Calculated properties

formula; space group; system; method; remark; result; expt.
Ga₂NSc₆; No. 225; Hg at the Ga position (HgGa), 1/8 substitution; r2SCAN meta-GGA; -; "lattice constant a 8.789 Å; mean distance from the doped site to its 12 nearest neighbours 3.129 Å; change in volume per atom 0.483 %"; -
TaIr; Pmma; W substituting for Ir (site 1 of 2), 16.7% W; HISS; -; density of states within about 0.4 eV of the Fermi level 0.490 states/eV per atom; -
Ag₄Cu (110) surface; No. 123; slab thickness = 4.0 Å; HSE06 hybrid DFT; -; work function 4.15 eV; -
KH8N3; C2221; -; HSE06 hybrid DFT; -; "calculated widest gap near the Fermi level 3.850 eV; calculated gap between filled and empty levels 3.850 eV"; -
Cs₂F₄Fe; No. 139; -; PBE0; -; net moment 0.57 μB/atom; -
Fe₄NbTi; No. 216; Co at the Fe position (CoFe), 1/16 substitution; r2SCAN meta-GGA; doubtful; "lattice constant a 6.849 Å; mean distance from the doped site to its 6 nearest neighbours 2.410 Å; change in volume per atom -0.304 %"; -
IrSn; P-3m1; Lu substituting for Sn, 1 in 18; HSE06 hybrid DFT; -; density of states within about 0.4 eV of the Fermi level 0.299 states/eV per atom; -
chalcopyrite CdGeAs2; I-42d; Fe substituting for Ge, 1 in 8; r2SCAN meta-GGA; -; "net spin moment of the cell 4 μB; largest spin moment on one atom 3.317 μB"; -
Al₄CuInO₈; No. 216; neutral vacant Al site (VAl), 28-site supercell; TASK; -; "net spin moment of the cell 3 μB; largest spin moment on one atom 0.779 μB"; -
A15 AuTi₃; -; Mn at the Ti position (MnTi), 1/24 substitution; r2SCAN+rVV10; -; "spin polarisation near the Fermi level -0.71 %; net spin moment of the cell 0.991 μB; largest spin moment on one atom 3.346 μB"; -
huanzalaite (MgO₄W); -; -; DD-PBE0; -; "calculated widest gap near the Fermi level 5.663 eV; calculated gap between filled and empty levels 5.663 eV"; band gap 4.95 eV (77 K, excitation threshold of thermally stimulated luminescence)
Mg2Cd2S3Se; Cm; (010) surface, 8.2 Å film; PBEsol+D3(BJ); -; ionization energy 6.10 eV; -
Li₁₄N₆O₃P₂; No. 147; neutral vacant Li site (VLi) (9-fold site), 25-site supercell; r2SCAN0; -; "calculated widest gap near the Fermi level 4.690 eV; calculated gap between filled and empty levels 0.000 eV; net spin moment of the cell 1 μB; largest spin moment on one atom 0.224 μB"; -
Cu2O; Pn-3m; Sb substituting for Cu, 1 in 16; DFT-LDA; -; largest spin moment on one atom 0.001 μB; -
post-perovskite GeMgO₃; No. 63; In at the Ge position (InGe), In doping level: 25%; r2SCAN meta-GGA; -; "lattice constant a 2.917 Å; lattice constant b 9.644 Å; lattice constant c 7.091 Å; mean distance from the doped site to its 6 nearest neighbours 2.138 Å; change in volume per atom 9.442 %"; -
Ga₂MgO₄; No. 160; -; evGW0@r2SCAN; -; calculated band gap 5.15 eV; -
AlAsInSb; No. 156; neutral As antisite on the In site (AsIn), 36-site supercell; r2SCAN meta-GGA; -; "mean outward shift of the defect site's first shell of neighbours -0.010 Å; largest shift of a host atom 0.040 Å"; -
As₂CoO₆ (11-20) surface; No. 162; slab thickness = 7.2 Å; DFT (PBEsol); not the ground state; largest spin moment on one atom 2.521 μB; -
CrCoIr2; P4/mmm; -; DFT (PBEsol); -; bulk modulus 314 GPa; -
FeGa₃; No. 136; Li at the Ga position (LiGa) (3-fold site), 1/24 substitution; r2SCAN meta-GGA; doubtful; "net spin moment of the cell 2 μB; largest spin moment on one atom 1.585 μB"; -
La₆P₂Se₃Sn; No. 2; Te at the Se position (TeSe) (site 1 of 2), 1/9 substitution; r2SCAN+SOC; doubtful: it includes the strain energy of another functional's geometry; substitution energy 1.05 eV; -
MoGaO4; I41md; (110) surface, 6.9 Å film; PBEsol+DMFT; -; "largest lasting moment of a d shell in the paramagnet 1.217 μB; largest instantaneous moment of a d shell 1.860 μB"; -
chalcopyrite CuAlS2; I-42d; Mo substituting for Cu, 1 in 8; DD-RSH-CAM; -; "calculated widest gap near the Fermi level 2.083 eV; calculated gap between filled and empty levels 2.083 eV; net spin moment of the cell 5 μB; largest spin moment on one atom 3.159 μB"; undoped CuAlS2 (chalcopyrite, I-42d): band gap 3.5 eV
RuCu3Al6; P3m1; -; DFT-LDA; -; density of states within about 0.4 eV of the Fermi level 0.219 states/eV per atom; -